DFT results

DFT (PBEsol) gives α-Sn in Fd-3m a mean density of states in a window of roughly ±0.2 eV centred on EF of 0.074 states/eV per atom. SevenNet-0 (machine-learned potential) gives Mn2Co3Ni3 in P4mm a lowest zone-center optical phonon frequency (negative if imaginary) of 104.0 cm-1. WC predicts that HgAsSe2 in R-3m, rhombohedral has a mean density of states in a window of roughly ±0.2 eV centred on EF of 0.451 states/eV per atom and a mean magnitude of the group velocity on the Fermi surface of 7.673 10⁵ m/s. DFT (PBE) gives a 2D sheet of BiSbS3 (biaxial strain ε∥ = +3%) a calculated band gap Eg of 0.60 eV. DFT (r2SCAN) predicts that AuHgSn8 in C222, orthorhombic (remark: doubtful: it includes the strain energy of another functional's geometry) has an enthalpy of formation of 0.11 eV atom⁻¹. DFT (PBE) gives potassium chloride an atomic volume of 32.5 Å3/atom. In experiments on it, the volume is 30.94 Å³/atom (diffraction). Stillinger-Weber (force field) gives Cd2ZnS2Se in P3m1, trigonal a K0 of 70 GPa. DFT (PBE) predicts that PdNiSi2 in Pmn2_1, orthorhombic (uniaxial [001] strain of +1%) has a strain energy per atom of 0.647 meV/atom and a uniaxial tensile stress (negative in compression) of 1.388 GPa. RPBE gives KAgBrI in R3m, rhombohedral (P = 0.5 GPa) a calculated lowest direct bandgap of 2.451 eV. PET-MAD-S 1.6+D3(BJ) (machine-learned potential) gives InScN2 in R3m, rhombohedral an atomic volume of 14.9 Å3/atom. DFT (PBE) gives a sheet of CuO an average nearest-neighbor distance of 1.951 Å, a vertical height h between the lowest and highest atoms of 0.504 Å, a lattice constant a of 3.869 Å and an average distance from the Cu site to its 4 nearest neighbors of 1.951 Å. PET-OMat-S (machine-learned potential) gives CaCuV4O12 in P-1, triclinic (biaxially strained by -0.75% in the (001) plane) a strain energy per atom of 0.371 meV/atom and a mean in-plane stress (negative in compression) of -0.622 GPa. PBE+U predicts that Cd4CoO5 in C2/m, monoclinic has an enthalpy of formation of -1.31 eV atom⁻¹. rev-vdW-DF2 gives Hf2S2SeTe in P3m1, trigonal (lattice fixed to that of Mo2S2SeTe) a mean density of states in a window of roughly ±0.2 eV centred on EF of 0.723 states/eV per atom. DFT (r2SCAN) predicts that hafnium nitride in P6_3/mmc, hexagonal (P = 5 GPa, initial structure type NiAs) (remark: doubtful: it includes the strain energy of another functional's geometry) has an enthalpy relative to the P63/mmc phase of 354.2 meV/atom. PET-OMat-S+D3(BJ) (machine-learned potential) gives titanium dioxide in P4_2/nmc, tetragonal (remark: doubtful: the cell is unstable against strain in DFT) a single-crystal elastic constant C11 of 282.7 GPa, a single-crystal elastic constant C12 of 309.6 GPa, a single-crystal elastic constant C13 of 68.23 GPa, a single-crystal elastic constant C33 of 175.8 GPa and a single-crystal elastic constant C44 of -129.2 GPa. DFT (PBE) predicts that a 2D sheet of chromium ditelluride has a total magnetic moment per atom of 0.81 μB/atom. DFT (PBE) predicts that Mg2AsCl in P3m1, trigonal (biaxially strained by +2.4% in the (0001) plane) has a strain energy per atom of 7.394 meV/atom and a mean in-plane stress (negative in compression) of 2.202 GPa. DFT (PBE) predicts that a 2D sheet of TiZr2S4Se2 has an E_vac − E_VBM of 5.82 eV. DFT (PBE) predicts that Na6Cl5Br in Cmmm (-0.5% biaxial strain in the (010) plane) has a static dielectric constant of 6.6. DFT (PBEsol) gives Cu2InAlO4 in P-3m1, trigonal (biaxially strained by +1.5% in the (10-10) plane) (remark: doubtful) a perpendicular strain ε⊥ along the (10-10) normal of -1.544 %. DFT (PBE) predicts that cerium monosilicide in Pnma, orthorhombic ([010] axis strained by -3%, remaining dimensions unchanged) has a total magnetic moment per atom of 0.38 μB/atom. Experiment gives unstrained CeSi (orthorhombic FeB-type, Pnma) a saturation moment per atom of 0.875 μB (single crystal). DFT (PBEsol) gives PbCd2S2Se in P3m1, trigonal (remark: doubtful) a harmonic mean of the directional hole effective masses of 1.200 m0. PBE0@PBE predicts that strontium carbide-II (uniaxial [001] strain of -3%) has a calculated lowest direct bandgap of 4.623 eV. MACE-MPA-0 (machine-learned potential) predicts that FeSiAs in F-43m, cubic (remark: without LO-TO splitting) has a maximum zone-center phonon frequency (no LO-TO splitting) of 191 cm-1. DFT (PBEsol) gives wurtzite aluminum arsenide (sheared by +4.5% between the [0001] and [11-20] axes) a calculated band gap Eg of 1.47 eV. Experimentally, unstrained AlAs (F-43m) has a band gap of 2.16 eV (298 K). revTPSS gives Zr2TiN3 in I4/mmm, tetragonal (remark: doubtful: it includes the strain energy of another functional's geometry) an enthalpy of formation of -1.79 eV atom⁻¹. DFT (PBE) predicts that Hf2ZrNbO8 in Pmm2, orthorhombic has a lattice constant a of 3.594 Å, a b-axis lattice constant of 3.594 Å, a c-axis length of 10.43 Å, a ρ_calc of 8.253 g/cc and an average nearest-neighbor distance of 2.060 Å. PBE+U gives Cs2Ru2Fe2O7 in P-1, triclinic an atomic volume of 24.2 Å3/atom. RPBE predicts that SbGaNP in Pm, monoclinic (uniaxial [001] strain of +1.5%) has a calculated band gap Eg of 0.00 eV. WC predicts that AuCuSn2 in Pnnm, orthorhombic has a calculated band gap Eg of 0.00 eV. DFT (PBEsol) predicts that tantalum pentoxide in I4/mmm, tetragonal (P = 5 GPa) has an atomic volume of 18.3 Å3/atom. Measurements on Ta2O5 (Pmmm) at ambient pressure find a volume of 12.73 Å³/atom (diffraction).